First-principles data

According to GGA-PBEsol, tetragonal barium silver gallium germanide BaAg2GaGe (I4mm) has an average volume per atom of 22.3 A^3/atom. Experimentally, unstrained Mg2GeO4 (Fd-3m) has a volume of 10.01 Å³/atom (diffraction). According to HSE, orthorhombic magnesium orthogermanate (Mg2GeO4) (Imma) (-1% [001] uniaxial strain) has an average volume per atom of 10.2 A^3/atom. Measurements on Mg3BN3 (P63/mmc) find a volume of 12.46 Å³/atom (diffraction). At the GGA-PBEsol level, hexagonal magnesium boron nitride (Mg3BN3) (P63/mmc) shows an average volume per atom of 12.4 A^3/atom. According to GGA-PBEsol, cubic francium cadmium iodide FrCdI3 (Pm-3m) has an average volume per atom of 41.2 A^3/atom. Experiment gives NbIrGe (Pnma) a volume of 15.52 Å³/atom (diffraction). According to mBEEF, hexagonal niobium iridium germanide NbIrGe (P-6m2) has an average volume per atom of 14.9 A^3/atom. According to PET-OMat-S (machine-learned potential), Fe3Cu3Sb2As (P-6) (remark: not the ground state) has an average volume per atom of 16.3 A^3/atom. At the vdW-DF-cx level, monoclinic HfH2Se2 (C2/m) shows an average volume per atom of 21.9 A^3/atom. At the PET-OMat-S (machine-learned potential) level, Ag2ZnGeS4 (Pc) shows an average volume per atom of 22.1 A^3/atom. At the rev-vdW-DF2 level, Zr4GeSi (I422) shows an average volume per atom of 19.6 A^3/atom. At the r²SCAN level, orthorhombic intermetallic W3Ti (Ama2) shows an average volume per atom of 16.1 A^3/atom. According to r²SCAN+SOC, monoclinic ordered K0.4Na0.6H (C2/m) has an average volume per atom of 17.3 A^3/atom. At the PET-OMat-S (machine-learned potential) level, tetragonal Al2GaAs2Sb (I-4m2) (+2.25% [100] uniaxial strain) shows an average volume per atom of 26.1 A^3/atom. According to GGA-PBEsol, NbVW (Imma) has an average volume per atom of 15.9 A^3/atom. According to r²SCAN, FrAgF5 (C2/m) (+1% biaxial strain in the (010) plane) has an average volume per atom of 18.9 A^3/atom. At the PET-MAD-S 1.6 (machine-learned potential) level, Mo3In (P4/mmm) (remark: doubtful: it relaxed to a cell whose proportions differ from the given one's by over 8%) shows an average volume per atom of 17.0 A^3/atom. At the SOGGA level, CdZn3Se2Te2 (Pm) (-2.4% biaxial strain in the (010) plane) shows an average volume per atom of 25.6 A^3/atom. At the PET-MAD-S 1.6 (machine-learned potential) level, monoclinic intermetallic Al2ScPd2 (C2/m) shows an average volume per atom of 16.8 A^3/atom. According to SG4, rhombohedral InB4NP4 (R3m) has an average volume per atom of 12.3 A^3/atom. According to AM05, orthorhombic intermetallic CaAg2La (Immm) has an average volume per atom of 24.8 A^3/atom. According to SevenNet-l3i5 (machine-learned potential), BeZnHgTe3 (Cc) has an average volume per atom of 29.4 A^3/atom. According to LDA+U, rhombohedral magnesium mercury zinc sulfide MgHgZn2S4 (R3m) ((0001) in-plane biaxial strain of +2.4%) has an average volume per atom of 21.2 A^3/atom. At the GGA-PBEsol level, tetragonal Li4OBr2 (I4/mmm) (+2.25% [110] uniaxial strain) shows an average volume per atom of 14.8 A^3/atom. At the PET-MAD-S 1.6 (machine-learned potential) level, rhombohedral AlGa2BP4 (R3m) shows an average volume per atom of 18.1 A^3/atom. At the r²SCAN+D3(BJ) level, LaSBr (P4/nmm) shows an average volume per atom of 29.0 A^3/atom.